r2SCAN gives Cs2AlGaH4 (Pm) (remark: doubtful) a mean distance to the nearest neighbour of 1.991 Å and a mean distance from Ga to its 2 nearest neighbours of 1.649 Å.

optB86b-vdW predicts that Mg substituting for Ta in L12 TaCo3 (Pm-3m) (1 in 8) has a density of states within about 0.4 eV of the Fermi level of 1.251 states/eV per atom.

GAM predicts that Al substituting for Fe in FeCo8Ni (Pm) (1 in 4) (remark: doubtful: it includes the strain energy of another functional's geometry) has a substitution energy of -0.76 eV.

rVV10 predicts that a sheet of PdGeSe4 (P2/m) (2 layers) has a cleavage energy of 0.46 J/m².

r2SCAN predicts that a Cl_Se center in NaSe (P6₃/mmc, hexagonal) (1 in 16) has a lattice constant a of 4.618 Å, a lattice constant c of 10.94 Å, a mean distance from the doped site to its nearest neighbour of 2.904 Å and a change in volume per atom of -0.012 %.

PBEsol gives SrCaSi2N2 (P21/m) a density of 3.615 g/cm³, a mean distance to the nearest neighbour of 1.958 Å, a lattice constant a of 7.126 Å, a lattice constant b of 3.770 Å, a lattice constant c of 7.302 Å and a β of the conventional cell of 97.08 °.

HSE06 gives Ti substituting for Sc (next to 3 In, 3 Sb and 2 Sc) in Sc10In3Sb3 (P-62m) (1 in 20) a density of states within about 0.4 eV of the Fermi level of 0.456 states/eV per atom, a spin polarisation near the Fermi level of 4.51 %, a net spin moment of the cell of 4.265 μB and a largest spin moment on one atom of 1.415 μB.

PBEsol gives a Ca_Cr center in C40 CrSi₂ (P6₂22, hexagonal) (1 in 9) (remark: doubtful) a net spin moment of the cell of 0.221 μB and a largest spin moment on one atom of 0.051 μB.

HISS predicts that double perovskite La₂NiO₆Ru has a net magnetic moment of 0.40 μB per atom.

PBEsol gives La3Al2Tl2Sn2 (Cm) a density of states within about 0.4 eV of the Fermi level of 0.391 states/eV per atom and an energy of mixing from La3Tl4Sn2 and La3Al4Sn2 in the C2/m structure of 37.38 meV/atom.

Experimentally, MgMoN2 (P63/mmc) has a volume of 9.68 Å³/atom (298 K, diffraction). r2SCAN gives MgMoN2 (P63/mmc) a volume of 9.6 Å³ per atom.

HSE06 gives a neutral Pd_In center (next to 5 In and 6 Pd) in InPd (C2/m, monoclinic) (30-atom cell, In-rich) (remark: doubtful: it includes the strain energy of another functional's geometry) a formation energy of 2.27 eV.